Computed values

formula & symmetry & case & functional & remark & ionization potential [eV] & lab value \\
\hline
SnBiSbS$_4$ & - & neutral V$_{\mathrm{S}}$ (next to 3 Bi) in a sheet, 28 atoms per supercell & GGA-PBEsol & - & 5.3 & - \\
GaSe & P-6m2 & sheet, 1 layer & PBE+D3(BJ) & - & 5.9 & GaSe (P-6m2): ionisation energy 5.4 eV (ultraviolet photoemission in ultrahigh vacuum) \\
NaLaCd$_4$P$_4$ & #10 & (100) face, film thickness 7.0 Å & HSE06@PBE & - & 4.6 & - \\
15R-ZnS & R3m & (11-20) surface, 3.8 Å film & HSE06+D4 & - & 6.8 & ZnS (phase not stated): ionisation energy 7.5 eV \\
ScAgS2 & R3m & (11-20) surface, 7.4 Å film & HSE & - & 6.3 & - \\
YInTeSe & #160 & (11$\bar{2}$0) face, film thickness 4.2 Å & GGA-PBEsol & - & 5.0 & - \\
Bi$_3$SbTe$_6$ & #8 & nanosheet, 2-layer-thick film & PBE+D3 & doubtful & 5.0 & - \\
γ-LiAlO$_2$ & - & (001) face, film thickness 4.7 Å & LDA & - & 6.4 & - \\
YSc$_2$N$_3$ & - & slab model of the (110) surface, thickness ≈ 9 Å, indexed as {100} in the underlying cubic cell, Ga substituted for the outermost Y & GGA-PBEsol & - & 4.4 & - \\
InGaPAs & Pmn21 & (100) surface, 8.3 Å film & GGA-PBE & - & 5.1 & - \\
A-type Y$_2$O$_3$ & - & (11$\bar{2}$0) face, film thickness 9.2 Å & HSE06@PBE & - & 5.4 & - \\
SiO$_2$ & #20 & (110) face, film thickness 13.0 Å & rev-vdW-DF2 & - & 6.5 & SiO2 (amorphous): ionisation energy 9.4 eV \\
zincite (ZnO) & - & (10$\bar{1}$0) face, film thickness 5.7 Å & GGA-PBE & - & 5.8 & ionisation energy 8 eV ((10-10) face) \\
ordered W$_{0.5}$Mo$_{0.5}$Te$_2$ & #12 & nanosheet, 2-layer-thick film & rev-vdW-DF2 & - & 5.0 & - \\
KLuF₄ (potassium lutetium tetrafluoride) & No. 166 & (112̄0) face, 5.8 Å thick film & HSE06@PBE & - & 10.5 & - \\
CsCrCl$_3$ & #12 & (100) face, film thickness 12.4 Å & LDA & not the ground state & 3.3 & - \\
BN & - & Si$_{\mathrm{B}}$ in a sheet, substitution level 1/16 & RPBE & - & 4.6 & - \\
Cd$_2$HgSTe$_2$ & #44 & (010) face, film thickness 4.5 Å & LDA & - & 5.5 & - \\
C & Fd-3m & (110) surface, 3.8 Å film, hydrogen-capped & GGA-PBEsol & - & 3.9 & - \\
PbS & P63mc & (10-10) surface, 14.2 Å film & LDA & - & 5.1 & PbS (Fm-3m): ionisation energy 5 eV (photoemission threshold) \\
BaCdSbF & P4/nmm & (100) surface, 6.8 Å film & HSE06@PBE & - & 3.5 & - \\
InTe & P63/mmc & sheet, 3 layers & HSE & - & 5.2 & - \\
ordered W$_{0.5}$Mo$_{0.5}$S$_2$ & #8 & nanosheet, 1L nanosheet & PBE+D3(BJ) & - & 5.8 & - \\
gamma-CuBr & - & (110) face, film thickness 15.8 Å & GGA-PBEsol & - & 5.1 & - \\
N-melilite La$_2$Si$_3$N$_4$O$_3$ & - & (100) face, film thickness 11.7 Å & vdW-DF-cx & - & 4.0 & - \\
Ga$_2$AlAs$_2$Sb & #8 & (010) face, film thickness 6.3 Å & LDA & - & 5.1 & - \\
brucite MgH2O2 & P-3m1 & sheet, 2 layers & r2SCAN+D4 & - & 4.8 & - \\
Ge$_4$Si$_3$C & #156 & (11$\bar{2}$0) face, film thickness 3.7 Å & r²SCAN & - & 5.0 & - \\
α-PbO & P4/nmm & sheet, 2 layers & rev-vdW-DF2 & - & 4.5 & - \\
AlAs & - & slab model of the (110) surface, slab thickness of about 14 Å & r²SCAN & - & 5.6 & - \\
PtSeTe & - & nanosheet & GGA-PBEsol & doubtful & 5.6 & - \\
InGaPSb & #156 & (11$\bar{2}$0) face, film thickness 6.3 Å & GGA-PBE & - & 5.1 & - \\